Computed values

orthorhombic molybdenum tetraboride (space group Immm, orthorhombic) / DFT (LDA) / density of states within about 0.2 eV of the Fermi level: 0.084 states/eV per atom
(100)-oriented tetragonal Ru₂Si₂Y surface (space group I4/mmm, tetragonal), 4.1 Å slab / rev-vdW-DF2 / density of states within about 0.2 eV of the Fermi level: 0.981 states/eV per atom
(110)-oriented rock salt tin arsenide surface (space group Fm-3m, cubic), 12.1 Å slab / PBEsol+D3(BJ) (remark: doubtful) / density of states within about 0.2 eV of the Fermi level: 0.428 states/eV per atom
(001)-oriented MoPt2-type Ni₂V surface, 15.0 Å slab / DFT-PBEsol / density of states within about 0.2 eV of the Fermi level: 1.101 states/eV per atom
(10-10)-oriented rhombohedral CoNi surface (space group R-3m, rhombohedral), 4.9 Å slab / optB88-vdW / density of states within about 0.2 eV of the Fermi level: 1.441 states/eV per atom / spin polarisation near the Fermi level: -77.68 % / largest spin moment on one atom: 1.879 μB
AlSc₃, thin film exposing the (111) face, about 10 Å thick, with nickel in place of the outermost scandium / DFT-PBE / density of states within about 0.2 eV of the Fermi level: 0.818 states/eV per atom
(010)-oriented orthorhombic PtRu₂ surface (space group Immm, orthorhombic), 7.6 Å slab / DFT-r2SCAN / density of states within about 0.2 eV of the Fermi level: 1.358 states/eV per atom
hexagonal niobium diselenide (space group P6₃/mmc, hexagonal), two-dimensional (2D) nanosheet, 1-layer / SCAN / density of states within about 0.2 eV of the Fermi level: 0.855 states/eV per atom
WMoSi4 (space group Cmmm) / DFT-PBE (remark: doubtful) / density of states within about 0.2 eV of the Fermi level: 0.088 states/eV per atom
orthorhombic BiF₂N₂V (space group Cmmm, orthorhombic) / DFT-PBE / density of states within about 0.2 eV of the Fermi level: 0.372 states/eV per atom / spin polarisation near the Fermi level: 18.67 % / largest spin moment on one atom: 0.859 μB
CuO₄Sr₂, thin film exposing the (001) face, slab thickness of about 12 Å, indexed in the ordered cell, Sr atoms nearest the surface replaced with Ba / DFT-PBEsol (remark: doubtful) / density of states within about 0.2 eV of the Fermi level: 0.631 states/eV per atom
FeSi, (001) film, about 9 Å thick, with Ni for the outermost Fe / DFT-PBE / density of states within about 0.2 eV of the Fermi level: 0.632 states/eV per atom
monoclinic Ge₂MoSi₂W (space group C2/m, monoclinic) / AM05 / density of states within about 0.2 eV of the Fermi level: 0.167 states/eV per atom
TaAl3, (100) film, about 8 Å thick, with Ni for the outermost Al / DFT-PBEsol / density of states within about 0.2 eV of the Fermi level: 0.931 states/eV per atom
rutile molybdenum dioxide / WC / density of states within about 0.2 eV of the Fermi level: 0.331 states/eV per atom
Ni3In2Sb2 (space group C2/m), (001) surface, 14.9 Å film / DFT-PBEsol / density of states within about 0.2 eV of the Fermi level: 0.390 states/eV per atom
CdI2-type iron(II) iodide / LDA (VWN) (remark: not the ground state) / density of states within about 0.2 eV of the Fermi level: 1.271 states/eV per atom / mean Fermi velocity: 0.854 10⁵ m/s / spin polarisation near the Fermi level: -97.66 % / largest spin moment on one atom: 3.393 μB; vs lab value: ordered moment = 3.7 μB (for Fe)
(010)-oriented orthorhombic NiPtSi₂ surface (space group Pmc2₁, orthorhombic), 11.6 Å slab / r2SCAN+SOC / density of states within about 0.2 eV of the Fermi level: 0.462 states/eV per atom
(010)-oriented orthorhombic FeHSe₂ surface (space group Pnnm, orthorhombic), 8.9 Å slab / DFT (LDA) (remark: doubtful) / density of states within about 0.2 eV of the Fermi level: 0.925 states/eV per atom / spin polarisation near the Fermi level: -44.80 % / largest spin moment on one atom: 2.072 μB
hexagonal HfN₂Zr (space group P-6m2, hexagonal) / DFT-PBEsol / density of states within about 0.2 eV of the Fermi level: 0.258 states/eV per atom / shear modulus (Hill average): 164.8 GPa / Young's modulus (Hill average): 411.9 GPa / elastic constant C11: 528.6 GPa / elastic constant C12: 152.8 GPa / elastic constant C13: 135.5 GPa
hexagonal BCFe (space group P6₃mc, hexagonal) / DFT-PBE / density of states within about 0.2 eV of the Fermi level: 0.407 states/eV per atom / spin polarisation near the Fermi level: -25.82 % / largest spin moment on one atom: 2.552 μB
PPbSY, thin film exposing the (110) face, thickness: approx. 12 Å, indexing: ordered cell / revPBE (remark: doubtful) / density of states within about 0.2 eV of the Fermi level: 0.068 states/eV per atom
NiAs-type chromium antimonide / DFT-PBEsol / density of states within about 0.2 eV of the Fermi level: 0.583 states/eV per atom / mean Fermi velocity: 4.524 10⁵ m/s / spin polarisation near the Fermi level: 24.20 % / largest spin moment on one atom: 2.638 μB; vs lab value: ordered moment = 2.7 μB (hexagonal, for Cr, neutron diffraction)
(0001)-oriented hexagonal CoNi₃ surface (space group P6₃/mmc, hexagonal), 6.0 Å slab / WC / density of states within about 0.2 eV of the Fermi level: 1.469 states/eV per atom / spin polarisation near the Fermi level: -74.71 % / largest spin moment on one atom: 1.880 μB